Calculated properties

Crystal  Space group  System  Theory  Remark  Result  lab value
β-WB  #63  uniaxial [010] strain of -1.6%  HSE06  -  calculated E<sub>gap</sub> 0.0 eV  unstrained WB (β, orthorhombic Bf CrB-type, Cmcm): band gap = 0 eV (metallic, no gap)
MnAu<sub>6</sub>Ag<sub>2</sub>  #12  -1.2% (100) biaxial strain  HSE06  -  near-Fermi-level density of states (DOS, window half-width ≈ 0.2 eV) 0.231 states/eV per atom; spin polarization ratio near the Fermi energy 5.97 %; maximum local spin moment 4.557 μ_B  -
MnCoSi  #107  -  PBEsol+SOC  -  net magnetic moment μ 0.7 μ_B/atom  -
C<sub>14</sub>H<sub>4</sub>S<sub>12</sub>  #2  uniaxial [010] strain of +3%  optB86b-vdW  doubtful: the cells may differ in a second way, such as a distortion that only some of them made, so their differences needn't come from the stated change  calculated minimum direct band gap 1.172 eV  -
In<sub>4</sub>GaP<sub>4</sub>Sb  #44  -  GAM  -  modulus of rigidity (Hill average) 32.00 GPa; VRH Young's modulus 79.75 GPa; Poisson's ratio (Hill) 0.246; empirical Vickers hardness estimate 4.833 GPa; polycrystalline longitudinal sound velocity 4.484 km/s; S-wave velocity of the polycrystalline material 2.603 km/s  -
C<sub>3</sub>H<sub>12</sub>AlN  #160  keeping the C<sub>3</sub>H<sub>12</sub>GaN lattice  HSE06+BSE  -  binding energy E<sub>b</sub> of the lowest-energy direct exciton 2.069 eV; first bright exciton energy E<sub>X</sub> 4.735 eV; refractive index at λ = 589 nm from the Bethe–Salpeter equation 1.708  -
Na2CoSnSe4  I-4  -  MACE-MPA-0 (machine-learned potential)  doubtful: it relaxed to a cell whose proportions differ from the given one's by over 8%  c<sub>44</sub> 11.42 GPa; largest normal-mode wavenumber at the simulation cell's Brillouin-zone center 205.3 cm-1; Poisson's ratio (Hill) 0.381; polycrystalline longitudinal sound velocity 2.878 km/s; S-wave velocity of the polycrystalline material 1.260 km/s; Debye temperature derived from elastic moduli 138.6 K  -
coesite (SiO<sub>2</sub>)  -  -  BKS (force field)  -  V/N 12 Å³/atom  volume = 11.39 Å³/atom (diffraction)
Mn2AgSnTe4  I-42m  on the lattice of Mn2AgSnSe4  r2SCAN  -  average distance from each atom to its closest neighbor 2.567 angstrom; average distance from the Te site to its 4 nearest neighbors 2.606 angstrom  -
WSiC<sub>2</sub>  #186  -  PET-OMAD-S (machine-learned potential)  -  incompressibility 226 GPa  -
GdY3Cu2O8  Amm2  +1% uniaxial strain along [010]  PBEsol  -  V/N 12 Å³/atom  -
PbZn<sub>4</sub>S<sub>3</sub>Se<sub>2</sub>  #119  -  PBEsol  -  frequency of the lowest Γ-point optical mode (negative values denote imaginary frequencies) -45.07 cm-1  -